First-principles data

formula  space group  functional  result  measured
Fr3CoO3  P2_1/m, no. 11  r2SCAN+U+rVV10  calculated least direct gap 2.21 eV; calculated band gap with spin-orbit coupling 2.21 eV  -
C22H14  P21  DFT-HSE06  calculated least direct gap 2.97 eV; calculated band gap with spin-orbit coupling 2.97 eV  optical gap = 3.2 eV (20 K, transmission EELS)
C10H9NO3S  P-1, no. 2  DFT-HSE06  calculated least direct gap 4.54 eV; calculated band gap with spin-orbit coupling 4.54 eV  -
K3PaO4  P2/c  DFT-HSE06  calculated least direct gap 5.29 eV; calculated band gap with spin-orbit coupling 5.02 eV; calculated least direct gap with spin-orbit coupling 5.08 eV  -
SrLu2S4  Pnma, no. 62  DFT-HSE06  calculated least direct gap 2.71 eV; calculated band gap with spin-orbit coupling 2.70 eV  -
β-GaO(OH)  Pmn21  DFT-r2SCAN  calculated least direct gap 4.10 eV  GaO(OH) (Pnma): band gap = 4.9 eV (nanostructure, UV-vis absorption)
PbAcCuS3  P2_1/m, no. 11  r2SCAN+rVV10  calculated least direct gap 1.59 eV; calculated band gap with spin-orbit coupling 1.51 eV  -
Ca2CuO2F2  I4/mmm, no. 139  r2SCAN+U  calculated least direct gap 1.91 eV  -
CaZrSi2O7  C2  GW (G0W0 from r2SCAN)  calculated least direct gap 7.83 eV; quasiparticle weight at valence top 0.79; quasiparticle weight at conduction bottom 0.82; calculated band gap with spin-orbit coupling 7.79 eV; calculated least direct gap with spin-orbit coupling 7.83 eV  -
C8H16Ba2O14  P-1  DFT-HSE06  calculated least direct gap 6.33 eV; calculated band gap with spin-orbit coupling 6.33 eV  -
C15H18ClNO  P-1  DFT-HSE06  calculated least direct gap 4.89 eV; calculated band gap with spin-orbit coupling 4.87 eV  -
C18H9N5  P-1, no. 2  DFT-HSE06  calculated least direct gap 2.30 eV; calculated band gap with spin-orbit coupling 2.22 eV  -